{"compound": "FeMo4Ta5", "space_group": "P4/mmm, No. 123", "system": "pH: 1", "method": "a Pourbaix diagram (r2SCAN, with tabulated energies of ions and oxides)", "thermodynamic driving force for aqueous decomposition at pH 1 and a potential of 0.3 V [eV atom⁻¹]": 3.38, "proportion of atoms other than O and H forming aqueous or gaseous species at 0.3 V and pH 1 [%]": 10, "volume of oxygen-bearing solid decomposition products relative to the original volume at 0.3 V and pH 1": 2.4}